Calculated properties

hafnium zirconate (space group P-4m2) / WC / m<sub>e</sub>* 0.86 m₀
K2GeBr6 (space group Fm-3m) / LAK (remark: doubtful: it includes the strain energy of another functional's geometry) / formation enthalpy -1.35 eV/atom
GeSi<sub>2</sub>O<sub>6</sub> (space group C2), (001) biaxial strain, ε = -0.5% / r²SCAN / unit-cell parameter a 8.607 Å / cell parameter along the b axis 4.878 Å / unit-cell parameter c 5.505 Å / ρ<sub>calc</sub> 3.230 g/cm³ / mean distance to the closest neighbouring atom 1.630 Å / minimum first-shell distance around Si 1.614 Å
titania (space group P3<sub>2</sub>21), (0001) biaxial strain, ε = +2.4% / PET-OMAD-S (machine-learned potential) / volume per atom 19.9 Å^3/atom; vs lab value: unstrained TiO2 (P42/mnm): volume = 10.39 Å³/atom (diffraction)
WGeSi (space group Cm) / r²SCAN / volume per atom 14.2 Å^3/atom
cubic chromium mononitride / GGA-PBEsol (remark: not the ground state) / volume per atom 8.3 Å^3/atom; vs lab value: volume = 8.92 Å³/atom (diffraction)
Ge2V2Te5 (space group P-3m1) / HSEsol / calculated energy band gap 0.00 eV
HfGeO4 (space group P-4m2), on the lattice of HfSnO4 / r²SCAN / calculated energy band gap 0.62 eV
ZrPbLa<sub>2</sub>O<sub>6</sub> (space group R-3) / GGA-PBEsol / hole eff. mass (directional harmonic avg.) 0.909 m₀
PdNi (space group R-3m), -1% uniaxial strain along [11-20] / SevenNet-l3i5 (machine-learned potential) / volume per atom 13.4 Å^3/atom
InScN<sub>2</sub> (space group R-3m), (0001) biaxial strain, ε = +2.4% / GGA-PBE / volume per atom 12.7 Å^3/atom
Sn<sub>2</sub>S<sub>3</sub>Se, two-dimensional (2D) nanosheet / GGA-PBE (remark: doubtful) / ionization potential 6.29 eV
Er<sub>2</sub>EuS<sub>4</sub> (space group Pnma) / PBE+U / unit-cell parameter a 11.96 Å / cell parameter along the b axis 3.958 Å / unit-cell parameter c 14.23 Å
MoWTa<sub>2</sub>Se<sub>8</sub> (space group P3m1), (0001) biaxial strain, ε = +3% / PBE+D3(BJ) / calculated energy band gap 0.00 eV
CsLiCdF4 (space group P4/mmm), on the lattice of CsLiZnF4 / HSEsol / calculated E<sub>g</sub>^dir 6.247 eV
In<sub>2</sub>AsSb (space group R3m) / TPSS (remark: doubtful: it includes the strain energy of another functional's geometry) / formation enthalpy -0.11 eV/atom
carborundum (space group R-3m) / PET-OMat-S (machine-learned potential) / Hill shear modulus 194.8 GPa / Hill Young's modulus E<sub>H</sub> 424.5 GPa / C<sub>11</sub> 494.6 GPa / C<sub>12</sub> 97.87 GPa / C<sub>13</sub> -81.38 GPa / C<sub>33</sub> 691.9 GPa; vs lab value: SiC (hexagonal, P63mc): Young's modulus = 400 GPa (single crystal, whisker); SiC (phase not stated): shear modulus = 169 GPa (296 K, listed among synthetic fibers)
HgCd<sub>7</sub>S<sub>8</sub> (space group Cm), +2% (010) biaxial strain, out-of-plane dimension fixed / GGA-PBEsol / mean in-plane stress σ<sub>∥</sub> (positive = tensile) 2.505 GPa
Nb<sub>5</sub>Ta<sub>5</sub>Si<sub>6</sub> (space group I-4), (001) biaxial strain, ε = +2.4% / AM05 / DOS near E<sub>F</sub> (about ±0.4 eV) 0.420 states/eV per atom
aluminium nitride, under 10 GPa pressure / PW91 / volume per atom 10.2 Å^3/atom; vs lab value: AlN (P63mc) at ambient pressure: volume = 10.43 Å³/atom (diffraction)
WSiO4 (space group F-43m) / RPBE / calculated energy band gap 0.00 eV
Pb2Sn4SSe5 (space group Cm), -0.5% uniaxial strain along [001] / MACE-MPA-0 (machine-learned potential) / volume per atom 28.1 Å^3/atom
Pb<sub>2</sub>CaPSb (space group P3m1) / PET-MAD-S 1.6 (machine-learned potential) / formation enthalpy -0.53 eV/atom
Al<sub>2</sub>GaBSb<sub>4</sub> (space group Pm) / GGA-PBE / formation enthalpy 0.08 eV/atom